Calculated properties

## BaCd2P2 (space group P-3m1)
hybrid DFT (HSE06) results
computed band gap: 1.54 eV
experiment: band gap 1.46 eV (powder, photoluminescence)

## I-4 Zr3Te(110) on F-43m BAs(110)
r²SCAN+rVV10 results
shortest distance across the interface: 2.29 angstrom
interface dipole: -1.16 eV

## AlSb(100) contacted by NiSb2(101), lattice match 2
r²SCAN+rVV10 with HSE06 band edges results
remark: this method failed a lab check: a barrier's change between two metals on one substrate
electron Schottky barrier: 1.05 eV
hole Schottky barrier: 0.508 eV

## Ta2O5(100) contacted by Pt(111)
r²SCAN+rVV10 with HSE06 band edges results
remark: this method failed a lab check: a barrier's change between two metals on one substrate
electron Schottky barrier: 1.20 eV
hole Schottky barrier: 3.49 eV
experiment: Pt on Ta2O5: Schottky barrier for electrons 0.7 eV (film, in Pt/Ta2O5/HfO2-x/Ti memristor stack)

## film of CdF2(110) on CuGaS2(110)
r²SCAN+rVV10 with HSE06 band edges results
band offset VBM(CdF2) − VBM(CuGaS2): -4.10 eV
band offset CBM(CdF2) − CBM(CuGaS2): -1.06 eV

## Fm-3m AgCl(100) on P63/mmc CuScO2(11-20)
r²SCAN+rVV10 with HSE06 band edges results
band offset VBM(AgCl) − VBM(CuScO2): -0.778 eV
band offset CBM(AgCl) − CBM(CuScO2): -2.07 eV

## GaAs(100) with a BiOCl(001) overlayer, lattice match 2
r²SCAN+rVV10 results
work of separation per unit area: 0.507 J m-2
shortest distance across the interface: 2.77 angstrom
interface dipole: -0.0202 eV

## TiS2 contact to TiS3 monolayer
r²SCAN+rVV10 with HSE06 band edges results
remark: this method failed a lab check: a barrier's change between two contacts, against spectra
electron Schottky barrier: 0.888 eV
hole Schottky barrier: 0.227 eV

## InAs–In0.625Al0.375As0.8125Sb0.1875 heterointerface (substrate: In0.81Al0.19As(001))
HSE06+SOC results
band offset CBM(In0.625Al0.375As0.8125Sb0.1875) − CBM(InAs): 0.515 eV
computed E_g(InAs): 0.313 eV
computed E_g(In0.625Al0.375As0.8125Sb0.1875): 0.801 eV

## V3Re4Co (space group Im-3m), partner: MgO(001)
r²SCAN+rVV10 results
W_adh with MgO(001) (DFT, r²SCAN+rVV10): 2.64 J m-2
wetting ratio with the (001) surface of MgO calculated using r2SCAN with rVV10 nonlocal correlation: 0.34

## ordered inverse spinel Zn2SnO4 (space group P4122)
DFT (r2SCAN) results
magnetization M: 0.00 Bohr magnetons per atom

## P-6m2 WC(10-10) on P63/mmc Cd(10-10)
r²SCAN+rVV10 results
work of separation per unit area: 1.88 J m-2
shortest distance across the interface: 2.32 angstrom
interfacial contact potential: 1.47 eV

## MoO3(100) with a CaSe(100) overlayer
r²SCAN+rVV10 results
work of separation per unit area: 0.379 J m-2
shortest distance across the interface: 2.47 angstrom
interface dipole: -1.67 eV

## Pnma YScO3(110) on R-3 La4Ti3O12(0001)
r²SCAN+rVV10 with HSE06 band edges results
band offset VBM(YScO3) − VBM(La4Ti3O12): 0.722 eV
band offset CBM(YScO3) − CBM(La4Ti3O12): 2.53 eV

## ordered inverse spinel Mg2SnO4 (space group P4122)
DFT (r2SCAN) results
bulk modulus K: 147 GPa

## monolayer WS2 on Tl(10-10)
r²SCAN+rVV10 with HSE06 band edges results
remark: this method failed a lab check: a barrier's change between two contacts, against spectra
electron Schottky barrier: 0.328 eV
hole Schottky barrier: 1.74 eV

## TeO3 (space group R-3c)
r²SCAN+rVV10 results
crystal density: 6.42 g/cm³
E_compound − E_competing phases: -74 meV/atom
cohesive energy of the solid: 3.78 eV atom⁻¹
experiment: density 5.07 g/cm³

## amorphous Ta2O5 on 4H-SiC
r²SCAN with hybrid band edges results
remark: a learned potential made the glass; this method failed a lab check: barrier for electrons
electron barrier height: 0.463 eV

## film of NdGaO3(100) on GdAlO3(001)
r²SCAN+rVV10 with HSE06 band edges results
remark: 4f levels left out
band offset VBM(NdGaO3) − VBM(GdAlO3): -0.113 eV
band offset CBM(NdGaO3) − CBM(GdAlO3): -1.27 eV

## ZrN(100) with a TaRu(101) overlayer
r²SCAN+rVV10 results
work of separation per unit area: 2.80 J m-2
shortest distance across the interface: 2.28 angstrom
interfacial contact potential: 2.51 eV

## Fm-3m Cu(111) on Pnma Ni2Ge(101), fit 3
r²SCAN+rVV10 results
work of separation per unit area: 3.05 J m-2
shortest distance across the interface: 2.32 angstrom
interfacial contact potential: 0.0858 eV

## NbAs2(10-1) with a Mo(110) overlayer
r²SCAN+rVV10 results
work of separation per unit area: 2.98 J m-2
shortest distance across the interface: 2.43 angstrom
interfacial contact potential: -0.380 eV

## MgBe2N2(0001) with a K2S(111) overlayer
r²SCAN+rVV10 results
work of separation per unit area: 0.246 J m-2
shortest distance across the interface: 3.21 angstrom
interface dipole: -0.479 eV

## LuVO4(100) with a GdVO4(100) overlayer
r²SCAN+rVV10 results
work of separation per unit area: 1.64 J m-2
shortest distance across the interface: 2.24 angstrom
interface dipole: -0.178 eV

## Pmmn Cu3Al(100) on R-3m B(11-20), fit 3
r²SCAN+rVV10 results
shortest distance across the interface: 2.00 angstrom
interface dipole: 0.932 eV

## Rh(111) contact to MoS2 monolayer
r²SCAN+rVV10 with HSE06 band edges results
remark: this method failed a lab check: a barrier's change between two contacts, against spectra
electron Schottky barrier: 0.869 eV
hole Schottky barrier: 1.21 eV

## Lu2SiO5(10-1) with a TiW(100) [bcc (100)] overlayer
r²SCAN+rVV10 results
shortest distance across the interface: 1.97 angstrom
interface dipole: 0.336 eV

## rhombohedral Ga2O3(01-12) with a Pt(111) overlayer, lattice match 2
r²SCAN+rVV10 results
shortest distance across the interface: 2.12 angstrom
interface dipole: 0.676 eV

## Cu/W interface
DFT (r2SCAN) results
γ_int: 1.34 J m-2
interfacial work of separation: 3.78 J m-2

## LiPb(11-20) with a HfTe3(001) overlayer
r²SCAN+rVV10 results
work of separation per unit area: 0.690 J m-2
shortest distance across the interface: 2.84 angstrom
interfacial contact potential: 1.29 eV

## Sr5Cd3Sb3F7 (space group P3)
HSE06 with spin-orbit coupling where it matters, averaged at 300 K, over all directions results
direction-averaged hole mass from HSE06: 0.30 m_0

## Sc4CN3 (space group P4/mmm)
DFT (r2SCAN) results
bulk modulus K: 196 GPa